Experimentally, InBi (P4/nmm) has a volume of 29.88 Å³/atom (diffraction). Calculations on InBi (indium bismuthide) (P4<sub>2</sub>/mnm) with r2SCAN meta-GGA yield a mean atomic volume of 40.8 Å³/atom.

With r2SCAN meta-GGA, we obtain for Dy<sub>2</sub>PdGeO<sub>6</sub> (P2<sub>1</sub>/c) a heat of formation of -2.64 eV/atom.

Calculations on a (2 1 1) slab of Sr<sub>3</sub>SiO<sub>5</sub> (tristrontium silicate) (P4/ncc) with r2SCAN meta-GGA yield a specific surface energy of 1.20 J m-2.

Calculations on BaIn<sub>2</sub>Sn<sub>2</sub>Sb<sub>2</sub> (R-3m) (start: HSE06) with G0W0@HSE06 with spin-orbit coupling yield a G0W0 class margin of 0.28 eV, a signed inversion gap at the G0W0 level (negative when bands are inverted) of -0.28 eV and a lasting inversion energy from one-shot GW of -0.28 eV.